Computed values

PET-OMat-S+D3(BJ) (machine-learned potential) gives GaIMgSe2 [No. 10] an E_f of -0.6 eV/atom.
PET-OMat-S (machine-learned potential) gives Cd2KO3Rb [No. 166] (under 3 GPa) an average volume per atom of 24 Å3/atom.
SevenNet-l3i5 (machine-learned potential) predicts that MgMn2Te3 [No. 164] has a lowest optical phonon frequency at Γ (imaginary shown as negative) of 25.90 1/cm.
PBEsol gives Al2LuO6Yb [No. 164] (remark: 4f levels left out) a calculated min. direct gap of 4.011 eV.
PBE predicts that ordered Sn0.5Ge1.5Pb [No. 119] (-0.75% (001) biaxial strain) has a calculated band-gap energy of 0.0 eV.
PBE predicts that Ni6SiTe2 [No. 107] has an average volume per atom of 15 Å3/atom.
WC gives sodium indate (NaInO2) [No. 166] an average volume per atom of 15 Å3/atom.
PBE predicts that VTiTaC3 [I4mm] (-1.6% biaxial strain in the (001) plane) has an average volume per atom of 10 Å3/atom.
PBEsol predicts that Co3Fe [No. 65] (+1.2% (001) biaxial strain) has an average volume per atom of 11 Å3/atom.
MACE-MPA-0 (machine-learned potential) predicts that Ca2CuO4Sb [No. 123] has a G_VRH of 36.88 GPa, a Young's modulus (Voigt–Reuss–Hill average) of 97.64 GPa, an elastic stiffness coefficient c11 of 245.5 GPa, an elastic stiffness coefficient c12 of 113.2 GPa, an elastic stiffness coefficient c13 of 26.73 GPa and an elastic stiffness coefficient c33 of 110.5 GPa.
PBE predicts that Ru6Ta5Ti [No. 10] (under 6 GPa) has a near-Fermi-level density of states (DOS, window half-width ≈ 0.4 eV) of 0.611 states/eV per atom.
PBE gives a nanosheet of MoSTe (isotropic in-plane strain of -2%) (remark: doubtful) an ionisation energy of 4.5 eV.
PBE predicts that YIn2AlN4 [I4/mmm] (at 8 GPa) has a volume change of -4.298 %.
LDA (VWN) gives AlNbO4 [Cmmm] a harmonic mean of the directional hole effective masses of 1.572 m₀.
MS2 predicts that LiAg2SbI6 [P4/m] (remark: doubtful: it includes the strain energy of another functional's geometry) has an E_f of -0.3 eV/atom.
MACE-MPA-0 (machine-learned potential) gives GeNi2Pd2Si3 [No. 6] a lowest optical phonon frequency at Γ (imaginary shown as negative) of 93.99 1/cm.
r²SCAN+D3(BJ) gives caesium sulphide (Cs2S) [No. 136] a crystal density of 3.054 g/cm^3, an average nearest-neighbor distance of 3.396 angstrom, a unit-cell edge length a of 7.632 angstrom, a cell parameter along the c axis of 5.561 angstrom and a mean first-shell distance at the Cs site of 3.396 angstrom. As measured, Cs2S (Pnma) has a density of 4.19 g/cm³ (direct density measurement).
MACE-MPA-0 (machine-learned potential) gives CoMnNi6 [No. 123] (remark: without LO-TO splitting) a highest-frequency Γ mode without LO–TO splitting of 256 1/cm.
LDA predicts that aluminium (Al) (starting from the I4/mmm structure) has a calculated band-gap energy of 0.0 eV. Measurements on it find a band gap of 0 eV (a metal, no gap).
MS2 gives indium antimonate (InSbO4) [No. 152] a calculated band-gap energy of 2.1 eV.
vdW-DF-C09 predicts that InB7P5As3 [Cm] has an average volume per atom of 14 Å3/atom.
rev-vdW-DF2 predicts that InNbS2Se2 [No. 6] has an average volume per atom of 24 Å3/atom.
r²SCAN+D3(BJ) predicts that AsO4P [No. 62] (-3% (100) biaxial strain) has a unit-cell edge length a of 8.551 angstrom, a length of lattice vector b of 4.883 angstrom, a cell parameter along the c axis of 6.902 angstrom, a crystal density of 3.915 g/cm^3, an average nearest-neighbor distance of 1.570 angstrom and a minimum first-shell coordination distance d_min of P of 1.479 angstrom. As measured, AsO4P (Pnma) has a = 8.431, b = 5.023, c = 7.204 Å (diffraction, on the paper's own axes).
SevenNet-l3i5+D3(BJ) (machine-learned potential) predicts that CsCl-type caesium auride [No. 221] (ε = +2.4% along [001], all other strain components zero) has an energy relative to the unstrained structure of 1.787 meV per atom and a uniaxial stress (tension positive) of 0.610 GPa.